DFT results

compound  symmetry  case  method  remark  result  measured
PdPt4  R-3m, rhombohedral  -  EAM (force field)  -  softest optical mode frequency at q = 0 (negative if unstable) 43.09 cm⁻¹  -
Ag4V3Si6  I4/mmm, tetragonal  -  DFT (PBE)  -  max. atomic spin moment m_s 0.950 μB  -
SnCd3Sc2O8  Cm, monoclinic  +3% uniaxial strain parallel to [001]  r2SCAN meta-GGA  -  average electron effective mass 0.33 m0  -
GeSiCSn  P3m1, trigonal  -  DFT (PBEsol)  -  lattice parameter a 3.705 Å; cell length c 6.173 Å; calculated density 5.237 g cm⁻³; mean nearest-neighbour distance 2.100 Å; min. Sn–1NN distance 2.254 Å; maximum distance from Sn to its first-shell neighbors 2.254 Å  -
B2AsSb  R3m, rhombohedral  cell parameters taken from B2PSb  r2SCAN meta-GGA  -  hole effective mass (harmonic mean over directions) 0.218 m0  -
NiTi2S2Se2  C2/m  -  r2SCAN+rVV10  doubtful: it includes the strain energy of another functional's geometry  formation energy from the elements -1.2 eV per atom  -
TiSi2C3  P3m1, trigonal  -  DFT (PBE)  -  electronic density of states near the Fermi level (within about 0.2 eV) 0.341 states/eV per atom  -
Mg4SSeTe2  P-42m, tetragonal  -  HSE06@PBE  -  calculated E_gap 2.5 eV  -
PbBaH4  P-6m2, hexagonal  -  LAK  -  electronic density of states near the Fermi level (within about 0.2 eV) 0.037 states/eV per atom  -
YScSi2O7  C2  +1% biaxial strain in the (010) plane  DFT (PBEsol)  -  lattice parameter a 6.747 Å; b-axis length 8.568 Å; cell length c 4.728 Å; calculated density 3.747 g cm⁻³; mean nearest-neighbour distance 1.730 Å; min. Y–1NN distance 2.210 Å  -
alpha-Co  P63/mmc, hexagonal  -  r2SCAN meta-GGA  -  average volume per atom 11 A^3/atom  volume = 11.08 Å³/atom (diffraction)
PNbAs2I2  Imm2, orthorhombic  -  DFT (PBEsol)  -  calculated E_gap 0.0 eV  -
SnHfPb2O6  P4/mmm, tetragonal  cell parameters taken from Pb2TiSnO6  r2SCAN+rVV10  doubtful  average electron effective mass 0.28 m0  -
Ge8Si7C  Cm, monoclinic  -1.6% uniaxial strain parallel to [001]  GFN1-xTB (tight binding)  -  average volume per atom 21 A^3/atom  -
Zr2SnSrO6  P4/mmm, tetragonal  -  HSE06@PBE  -  calculated E_gap 4.2 eV  -
Cu4SSe  Amm2, orthorhombic  -  DFT (PBE)  -  lattice parameter a 7.269 Å; b-axis length 4.044 Å; cell length c 7.304 Å; calculated density 5.649 g cm⁻³; mean nearest-neighbour distance 2.274 Å  -